Simulation summary

tetragonal iron monosulfide (P42/mnm)
functional: r2SCAN+rVV10
crystallographic density D_x: 3.93 g/cm^3
decomposition energy ΔE_d (compound minus competing phases): 44 meV atom⁻¹
cohesive energy (E_coh): 4.49 eV per atom
D(E_F): 0.71 per eV per atom
observed: FeS (phase not stated): density 4.6 g/cm³ (293 K), cohesive energy 792 kJ/mol (heats of formation)

monoclinic Mg3V2O5 (C2/m)
functional: r²SCAN
decomposition energy ΔE_d (compound minus competing phases): 13 meV atom⁻¹

NaYO2 (P63/mmc)
functional: PBE
heat of formation: -2.77 eV per atom

orthorhombic EuNiO3 (Pnma)
functional: r²SCAN
crystallographic density D_x: 8.01 g/cm^3
decomposition energy ΔE_d (compound minus competing phases): -65 meV atom⁻¹
cohesive energy (E_coh): 5.24 eV per atom
D(E_F): 0.34 per eV per atom

NaRhO2 (Fd-3m)
functional: HSE06
calculated E_g: 3.29 eV
observed: NaRhO2 (R-3m): band gap 1.8 eV (298 K, UV-vis diffuse reflectance)

CdS2O7 (C2/c)
functional: HSE06
calculated E_g: 5.97 eV

monoclinic InIBr (C2/c)
functional: r2SCAN+rVV10
heat of formation: -0.72 eV per atom

tetragonal FeClF2 (P4/mmm)
functional: r2SCAN+U
calculated E_g: 2.33 eV

Rb2TlSb3 (R3m)
functional: r2SCAN+rVV10
crystallographic density D_x: 5.58 g/cm^3
decomposition energy ΔE_d (compound minus competing phases): 14 meV atom⁻¹
cohesive energy (E_coh): 2.45 eV per atom

monoclinic bismuth metasilicate (C2/c)
functional: r²SCAN
cell volume per atom: 15.4 Å^3/atom

trigonal Ge3Mo4S11 (P3)
functional: r2SCAN+rVV10
cell volume per atom: 21.3 Å^3/atom

hexagonal LiZrIrSn (P63mc)
functional: r²SCAN
heat of formation: -0.61 eV per atom

rhombohedral Li8HfO6 (R-3)
functional: r²SCAN
magnetization M: 0.00 μB/atom

Heusler TiMnCo2 (Fm-3m), transition: Curie
functional: r2SCAN linear response, Monte Carlo
linear-response Curie temperature T_C: 1215 K

Na8Pd9Pb3 (R-3m)
functional: PBE
magnetization M: 0.00 μB/atom

PON (C2)
functional: PBE
cell volume per atom: 18.6 Å^3/atom

monoclinic LiYS2 (Cm), spin-unpolarized
functional: r²SCAN
crystallographic density D_x: 3.19 g/cm^3
cohesive energy (E_coh): 4.99 eV per atom

tetragonal CaPd2Si2 (I4/mmm)
functional: r²SCAN
magnetization M: 0.00 μB/atom

orthorhombic LuHBr2 (Immm)
functional: HSE06
calculated E_g: 4.02 eV

Ca2MgWO6 (P21/c)
functional: r²SCAN
heat of formation: -3.01 eV per atom

orthorhombic CaPdIn2 (Cmcm)
functional: r²SCAN
magnetization M: 0.00 μB/atom

monoclinic NaAg3Te2 (P21)
functional: PBE
magnetization M: 0.00 μB/atom

orthorhombic KMn3AsSe2 (Immm), transition: Néel
functional: r2SCAN linear response
Weiss constant θ from linear-response J_ij: -2371 K
magnon band width W_mag (linear-response method): 149 meV
linear-response magnon speed: 42.1 km/s

tetragonal caesium tetrafluoroargentate(III) (I4/mcm)
functional: r²SCAN
cell volume per atom: 20.7 Å^3/atom